First-principles data

formula	space group	functional	volume [Å3/atom]	experiment
H2Zr3	Immm, orthorhombic	r2SCAN	15.3	-
PdRuF6	R-3	r2SCAN+rVV10	12.7	-
Lu3P3S2Zn2	R3m, rhombohedral	r2SCAN+rVV10	20.5	-
Os4Ta3Ti2W	R-3m, rhombohedral	PBE	15.8	-
O9Ta7Ti2	C2/m, monoclinic	PBE	12.4	-
Cl4O3S2	P-1, triclinic	r2SCAN+D4	20.9	-
CaGeSr	Pnma, orthorhombic	r2SCAN	34.0	volume 30.77 Å³/atom (diffraction)
MgMoO6Ra2	P6_3mc, hexagonal	r2SCAN	14.5	-
CsRb(SCN)2	P1	r2SCAN	25.9	-
Na2MnTeO6	P-31c	PBE	12.4	-
FeH5Zr2	I4cm, tetragonal	r2SCAN	8.5	-
BaSSe4Sm2Sr	Cmc2_1, orthorhombic	PBE	30.4	-
CuNi2Ti	I4/mmm, tetragonal	r2SCAN	11.8	-
B4Ta2W	Immm, orthorhombic	PBE	10.2	-
Ba4I2O3	Ibam, orthorhombic	r2SCAN	30.1	-
FeNi2Pt	P42/mmc	r2SCAN+rVV10	12.1	-
GdGeSc	Pnma, orthorhombic	r2SCAN	23.5	-
HgAuSBr	Pbcm	r2SCAN+rVV10	28.3	-
ClNbTe	R3m, rhombohedral	r2SCAN+rVV10	23.6	-
B2Mo4NiSi	I4/mcm, tetragonal	PBE	12.1	-
UO2Cl2 (uranyl dichloride)	Pnma, orthorhombic	r2SCAN+rVV10	20.7	volume 20.99 Å³/atom (diffraction)
CsTiCl3 (cesium trichlorotitanate(III))	Imm2, orthorhombic	r2SCAN+rVV10	27.1	-
BaO6SrTaY	F-43m, cubic	r2SCAN	14.8	-
Ga4SeS3	P3m1	r2SCAN+rVV10	22.3	-
PbPt5Ru4	Cmmm, orthorhombic	PBE	15.7	-
Tl2Fe3O3(AsO4)2	C2	r2SCAN	16.8	-
Mo3SSe3	R-3, rhombohedral	r2SCAN+rVV10	21.0	-
BaNiVS3	Cmcm	r2SCAN	19.9	-
Li3MgO5Ta	P-1, triclinic	PBE	9.7	-
AuNb6Pt	Pm-3, cubic	r2SCAN	17.5	-
K2PtTe	Cmcm, orthorhombic	HSE06	33.7	-
CaHPtSi	P4/nmm, tetragonal	r2SCAN	16.1	-